Calculated properties

Calculations on antiperovskite K3OI (4 GPa) with PBEsol yield a cell volume per atom of 25.5 A^3/atom. In the lab, K3OI (Pm-3m) at ambient pressure shows a volume of 29.49 Å³/atom (diffraction).
With PBE, we obtain for NbTiCN (space group #123) a cell volume per atom of 10.6 A^3/atom.
Calculations on InAlN2 (space group #166) with PET-OMat-S (machine-learned potential) yield a cell volume per atom of 10.7 A^3/atom.
With LDA, we obtain for InAl2PAs2 (space group I-4m2) (-0.75% biaxial strain in the (001) plane) a cell volume per atom of 22.9 A^3/atom.
With PW91, we obtain for δ-SnAu a cell volume per atom of 23.9 A^3/atom. When SnAu (P63/mmc) is measured, the volume is 22.35 Å³/atom (diffraction).
With PET-OMAD-S (machine-learned potential), we obtain for rutile-type iridium oxide (12 GPa) a cell volume per atom of 10.1 A^3/atom. As measured, IrO2 (P42/mnm) at ambient pressure has a volume of 10.68 Å³/atom (diffraction).
Calculations on NbSiAs (space group P4/nmm) with PET-OMat-S (machine-learned potential) yield a cell volume per atom of 16.4 A^3/atom. In the lab, it shows a volume of 16.04 Å³/atom (diffraction).
Calculations on face-centered cubic palladium with vdW-DF2 yield a cell volume per atom of 17.2 A^3/atom. Experiment gives it a volume of 14.75 Å³/atom (diffraction).